At the PBEsol level, LiNO3 [R-3c] (+1% uniaxial strain along [1-100]) shows a cell parameter a of 4.721 Å, a unit-cell parameter c of 14.86 Å, a crystallographic density D<sub>x</sub> of 2.410 g/cc, an average nearest-neighbour interatomic distance of 1.434 Å, a shortest N–neighbor distance in the first coordination shell of 1.261 Å and a first-shell N bond distance (max.) of 1.261 Å. Experiment gives unstrained LiNO3 (R-3c) a = 4.692, c = 15.215 Å (single crystal, single-crystal X-ray diffraction) and a density of 2.38 g/cm³ (given as specific gravity).

According to rVV10, BiSb5S2Te7 [Cm] has a cell parameter a of 22.42 Å, a lattice parameter b of 4.320 Å, a unit-cell parameter c of 10.35 Å, a crystallographic density D<sub>x</sub> of 6.040 g/cc, an average nearest-neighbour interatomic distance of 2.974 Å and a conventional-cell β of 103.0 deg.

At the r2SCAN level, Sn2Ge2SSe3 [I4/mmm] (at 4 GPa) shows a cell parameter a of 5.655 Å, a unit-cell parameter c of 11.36 Å, a crystallographic density D<sub>x</sub> of 5.955 g/cc and an average nearest-neighbour interatomic distance of 2.807 Å.

At the r2SCAN level, In<sub>4</sub>PAsSb<sub>2</sub> [#115] shows a cell parameter a of 4.440 Å, a unit-cell parameter c of 12.59 Å, a crystallographic density D<sub>x</sub> of 5.410 g/cc and an average nearest-neighbour interatomic distance of 2.686 Å.

At the PBEsol level, CaNbB<sub>4</sub> [#191] shows a cell parameter a of 3.097 Å, a unit-cell parameter c of 7.414 Å, a crystallographic density D<sub>x</sub> of 4.751 g/cc and an average nearest-neighbour interatomic distance of 2.052 Å.

At the r2SCAN level, Ta5C3P2 [R-3m] shows a cell parameter a of 3.233 Å, a unit-cell parameter c of 42.75 Å, a crystallographic density D<sub>x</sub> of 12.91 g/cc and an average nearest-neighbour interatomic distance of 2.289 Å.

At the HSE06 level, SnSi<sub>4</sub>O<sub>9</sub> [#5] (under an applied pressure of 1.5 GPa) shows a cell parameter a of 7.047 Å, a lattice parameter b of 11.05 Å, a unit-cell parameter c of 4.343 Å, a crystallographic density D<sub>x</sub> of 4.034 g/cc, an average nearest-neighbour interatomic distance of 1.672 Å and a shortest O–neighbor distance in the first coordination shell of 1.599 Å.

At the r2SCAN level, Sn<sub>5</sub>Ge<sub>10</sub>Pb [#156] shows a cell parameter a of 4.259 Å, a unit-cell parameter c of 28.19 Å, a crystallographic density D<sub>x</sub> of 5.727 g/cc, an average nearest-neighbour interatomic distance of 2.563 Å, a shortest Ge–neighbor distance in the first coordination shell of 2.442 Å and a first-shell Ge bond distance (max.) of 2.754 Å.

At the PBEsol level, cadmium metagermanate (CdGeO<sub>3</sub>) [#167] (under an applied pressure of 5 GPa) shows a cell parameter a of 5.242 Å, a unit-cell parameter c of 12.80 Å, a crystallographic density D<sub>x</sub> of 7.620 g/cc, an average nearest-neighbour interatomic distance of 1.959 Å, a shortest Ge–neighbor distance in the first coordination shell of 1.905 Å and a first-shell Ge bond distance (max.) of 1.905 Å. In experiments on CdGeO3 (diopside type, C2/c) at ambient pressure, the density is 5.7 g/cm³ (direct density measurement).

At the r2SCAN level, AuAg2Sn4 [C2/m] shows a cell parameter a of 13.23 Å, a lattice parameter b of 4.432 Å, a unit-cell parameter c of 5.845 Å, a crystallographic density D<sub>x</sub> of 8.980 g/cc, an average nearest-neighbour interatomic distance of 2.824 Å and a conventional-cell β of 106.8 deg.

According to r2SCAN, BaYAgSe<sub>3</sub> [#63] has a cell parameter a of 4.274 Å, a lattice parameter b of 14.22 Å, a unit-cell parameter c of 10.75 Å, a crystallographic density D<sub>x</sub> of 5.808 g/cc and an average nearest-neighbour interatomic distance of 2.772 Å. As measured, BaYAgSe3 (Cmcm) has a = 4.239 Å (single crystal, 115 K, single-crystal X-ray diffraction, on the paper's own axes).

At the r2SCAN level, Y<sub>2</sub>WMoGe<sub>2</sub>C [#8] (-1.5% uniaxial deformation along [001]) shows a cell parameter a of 11.00 Å, a lattice parameter b of 3.887 Å, a unit-cell parameter c of 7.054 Å, a crystallographic density D<sub>x</sub> of 8.106 g/cc, an average nearest-neighbour interatomic distance of 2.344 Å and a shortest Ge–neighbor distance in the first coordination shell of 2.578 Å.

At the HSE06+D3 level, C<sub>8</sub>H<sub>6</sub>Br<sub>4</sub> [#2] (under an applied pressure of 6 GPa) shows a cell parameter a of 3.874 Å, a lattice parameter b of 6.856 Å, a unit-cell parameter c of 8.124 Å, a crystallographic density D<sub>x</sub> of 3.360 g/cc, an average nearest-neighbour interatomic distance of 1.331 Å and a shortest C–neighbor distance in the first coordination shell of 1.078 Å. Experiment gives C8H6Br4 (P-1) a = 4.354, b = 7.367, c = 8.714 Å (single crystal, 100 K, single-crystal X-ray diffraction, on the paper's own axes).

At the rVV10 level, VWS3Se [P3m1] shows a cell parameter a of 3.252 Å, a unit-cell parameter c of 24.78 Å, a crystallographic density D<sub>x</sub> of 6.001 g/cc and an average nearest-neighbour interatomic distance of 2.435 Å.

According to PBEsol, UGeS [#129] has a cell parameter a of 3.760 Å, a unit-cell parameter c of 7.949 Å, a crystallographic density D<sub>x</sub> of 10.13 g/cc and an average nearest-neighbour interatomic distance of 2.679 Å. Measurements on it find a = 3.82, c = 8.323 Å (PbFCl type, X-ray powder diffraction) and a density of 9.43 g/cm³ (tetragonal, X-ray density).

According to r2SCAN, Na<sub>3</sub>Li<sub>3</sub>Zn<sub>2</sub>NiO<sub>6</sub> [#157] has a cell parameter a of 5.683 Å, a unit-cell parameter c of 5.721 Å, a crystallographic density D<sub>x</sub> of 3.894 g/cc and an average nearest-neighbour interatomic distance of 2.034 Å.

According to r2SCAN, NiBi2O6 [P42/mnm] (no spin) has a cell parameter a of 4.857 Å, a unit-cell parameter c of 9.672 Å, a crystallographic density D<sub>x</sub> of 8.336 g/cc and an average nearest-neighbour interatomic distance of 1.987 Å.

According to PBEsol, K<sub>2</sub>HgSnSe<sub>4</sub> [#121] has a cell parameter a of 8.010 Å, a unit-cell parameter c of 6.971 Å, a crystallographic density D<sub>x</sub> of 5.297 g/cc and an average nearest-neighbour interatomic distance of 2.783 Å. Measurements on it find a = 8.068, c = 6.95 Å (diffraction). Measurements on K2HgSnSe4 (tetragonal) find a density of 5.256 g/cm³ (calculated from X-ray cell).

At the r2SCAN level, K<sub>4</sub>CuAgSbBi [#8] (+0.5% uniaxial deformation along [001]) shows a cell parameter a of 8.162 Å, a lattice parameter b of 10.60 Å, a unit-cell parameter c of 6.329 Å, a crystallographic density D<sub>x</sub> of 3.998 g/cc, an average nearest-neighbour interatomic distance of 3.073 Å and a shortest Ag–neighbor distance in the first coordination shell of 2.690 Å.

At the r2SCAN level, Ga<sub>4</sub>AlN<sub>2</sub>As<sub>3</sub> [#160] (+1% uniaxial deformation along [1-100]) shows a cell parameter a of 3.694 Å, a unit-cell parameter c of 45.48 Å, a crystallographic density D<sub>x</sub> of 5.216 g/cc, an average nearest-neighbour interatomic distance of 2.169 Å, a shortest As–neighbor distance in the first coordination shell of 2.342 Å and a first-shell As bond distance (max.) of 2.443 Å.

At the r2SCAN level, Nb<sub>16</sub>CuPt [#65] shows a cell parameter a of 9.929 Å, a lattice parameter b of 13.80 Å, a unit-cell parameter c of 4.597 Å, a crystallographic density D<sub>x</sub> of 9.203 g/cc, an average nearest-neighbour interatomic distance of 2.793 Å and a shortest Pt–neighbor distance in the first coordination shell of 2.817 Å.

According to PBEsol, K<sub>2</sub>Au<sub>2</sub>ZrTe<sub>4</sub> [#21] (ordering with C222 symmetry, 100% of pairs unlike) has a cell parameter a of 6.299 Å, a lattice parameter b of 14.29 Å, a unit-cell parameter c of 6.296 Å, a crystallographic density D<sub>x</sub> of 6.293 g/cc and an average nearest-neighbour interatomic distance of 2.963 Å.

According to r2SCAN, Ti<sub>2</sub>NbN<sub>3</sub> [#71] has a cell parameter a of 3.032 Å, a lattice parameter b of 4.302 Å, a unit-cell parameter c of 9.151 Å, a crystallographic density D<sub>x</sub> of 6.419 g/cc, an average nearest-neighbour interatomic distance of 2.122 Å and a shortest N–neighbor distance in the first coordination shell of 2.110 Å.

At the r2SCAN+D3(BJ) level, C2H6Hg [P21/c] (at 0.5 GPa) shows a cell parameter a of 3.791 Å, a crystallographic density D<sub>x</sub> of 4.212 g/cc, an average nearest-neighbour interatomic distance of 1.203 Å, a shortest Hg–neighbor distance in the first coordination shell of 2.102 Å, a first-shell Hg bond distance (max.) of 2.102 Å and a dilatation ΔV/V of -4.930 %.

According to HSE06, Ca<sub>2</sub>MoO<sub>5</sub> [#5] (-0.75% isotropic strain within the (001) plane) has a cell parameter a of 10.41 Å, a lattice parameter b of 4.324 Å, a unit-cell parameter c of 6.451 Å, a crystallographic density D<sub>x</sub> of 3.539 g/cc, an average nearest-neighbour interatomic distance of 1.945 Å and a shortest Ca–neighbor distance in the first coordination shell of 2.274 Å.

According to r2SCAN, Ta3MoN2 [P3m1] (+1.5% biaxial strain in the (0001) plane) has a cell parameter a of 3.114 Å, a unit-cell parameter c of 9.465 Å, a crystallographic density D<sub>x</sub> of 13.93 g/cc, an average nearest-neighbour interatomic distance of 2.159 Å, a shortest Mo–neighbor distance in the first coordination shell of 2.144 Å and a first-shell Mo bond distance (max.) of 2.144 Å.

According to HSE06, Mg2CdZnTe4 [Cm] has a cell parameter a of 16.79 Å, a lattice parameter b of 4.522 Å, a unit-cell parameter c of 7.840 Å, a crystallographic density D<sub>x</sub> of 4.650 g/cc, an average nearest-neighbour interatomic distance of 2.736 Å and a conventional-cell β of 117.8 deg.

According to HSE06+D3, TiPt<sub>2</sub>S<sub>6</sub> [#148] (under an applied pressure of 1.5 GPa) has a cell parameter a of 5.955 Å, a unit-cell parameter c of 16.25 Å, a crystallographic density D<sub>x</sub> of 6.293 g/cc, an average nearest-neighbour interatomic distance of 2.377 Å, a shortest S–neighbor distance in the first coordination shell of 2.372 Å and a first-shell S bond distance (max.) of 2.415 Å.

At the r2SCAN+D3(BJ) level, hexagonal gallium(II) telluride [#194] shows a cell parameter a of 4.068 Å, a unit-cell parameter c of 16.98 Å, a crystallographic density D<sub>x</sub> of 5.386 g/cc, an average nearest-neighbour interatomic distance of 2.545 Å, a shortest Te–neighbor distance in the first coordination shell of 2.665 Å and a first-shell Te bond distance (max.) of 2.665 Å. Experiment gives it a = 4.02, c = 16.71 Å (hexagonal, layered). Experiment gives GaTe (monoclinic, C2/m) a density of 5.44 g/cm³.

At the r2SCAN level, ZrTi2MoZn2 [Cmmm] shows a cell parameter a of 4.506 Å, a lattice parameter b of 13.38 Å, a unit-cell parameter c of 3.297 Å, a crystallographic density D<sub>x</sub> of 6.911 g/cc, an average nearest-neighbour interatomic distance of 2.735 Å and a shortest Zr–neighbor distance in the first coordination shell of 2.792 Å.

According to HSE06+D3, C<sub>2</sub>H<sub>4</sub>N<sub>2</sub>Se<sub>2</sub> [#14] has a cell parameter a of 4.185 Å, a lattice parameter b of 8.365 Å, a unit-cell parameter c of 8.347 Å, a crystallographic density D<sub>x</sub> of 2.553 g/cc, an average nearest-neighbour interatomic distance of 1.205 Å and a conventional-cell β of 107.7 deg.

At the HSE06+D3 level, CO2-III [Cmce] (at 6 GPa) shows a cell parameter a of 4.922 Å, a lattice parameter b of 4.456 Å, a unit-cell parameter c of 6.102 Å, a crystallographic density D<sub>x</sub> of 2.184 g/cc, an average nearest-neighbour interatomic distance of 1.159 Å and a shortest C–neighbor distance in the first coordination shell of 1.159 Å. In the lab, CO2 (solid, Pa-3) at ambient pressure shows a density of 1522 kg/m³ (213 K).